First-principles data

With r2SCAN, we obtain for SrPt2SnSb (No. 129) a theoretical band gap with spin-orbit coupling of 0.00 eV. With r2SCAN, we obtain for MgIn (No. 51) a mean Bader charge (Mg) of 1.43 e and a mean Bader charge (In) of -1.43 e. With r2SCAN, we obtain for Ag4Zn2Al5 (C2/m) a mean Bader basin volume (Ag) of 22.1 Å³, a mean Bader basin volume (Zn) of 15.5 Å³ and a mean Bader basin volume (Al) of 12.4 Å³. With r²SCAN+U, we obtain for barium cuprate (BaCuO2) (No. 152) an electrons per atom (filled shells, Ba 5p) of 5.9, a band centre from the valence band top (filled shells, Ba 5p) of -11.41 eV, an electrons per atom (filled shells, Cu 3d) of 9.2, a band centre from the valence band top (filled shells, Cu 3d) of -3.68 eV, an electrons per atom (filled shells, O 2p) of 5.3 and a band centre from the valence band top (filled shells, O 2p) of -2.37 eV. Calculations on Tl3Bi2MnSe6 (No. 12) with r²SCAN+rVV10 yield a plasma frequency of 1.84 eV, a rms Fermi velocity of 3.35 ×10⁵ m/s, a resistivity times mean free path of 52.2 ×10⁻¹⁶ Ω m², a lowest plasma frequency of 1.74 eV, a highest plasma frequency of 1.95 eV and a resistivity times mean free path along best axis of 46.9 ×10⁻¹⁶ Ω m². Calculations on KNaNpO3 (P21/m) with r2SCAN yield a volume of 16.5 Å³ per atom. Calculations on SrFeAl4 (No. 51) with r2SCAN yield an energy of formation of -0.23 eV per atom. Calculations on 3R-molybdenum ditelluride with r²SCAN+rVV10 shifted to the HSE06 gap yield a refractive index at 589 nm (across c) of 5.09 and a refractive index at 589 nm (along c) of 4.13. In the lab, MoTe2 (2H, P63/mmc) shows a refractive index of 4.84 (at 1550 nm, in the basal plane, spectroscopic ellipsometry) and a refractive index of 3.3 (at 1550 nm, along c, spectroscopic ellipsometry). Calculations on CoPdSn4 (No. 123) with r2SCAN yield an electrons per atom (filled shells, Sn 5p) of 2.6 and a band centre from the Fermi level (filled shells, Sn 5p) of -3.78 eV. With r²SCAN+rVV10 shifted to the HSE06 gap, we obtain for LaMg3Sb3 (R-3) a theoretical onset above band gap of 0.64 eV, an onset of direct absorption at 10 per μm of 2.00 eV, a direct absorption at 589 nm of 18 per μm and an efficiency of an ideal solar cell 0.5 μm thick by direct absorption of 15.4 %. With r²SCAN+rVV10, we obtain for C13H9FN4O4 (P-1) an energy above hull of 477 meV/atom, a cohesive energy of 5.02 eV/atom and a density of 1.68 g/cm³. With r²SCAN + SOC, we obtain for silver tetraiodozincate (Ag2ZnI4) (No. 121) a r2SCAN gap with the coupling of 2.30 eV.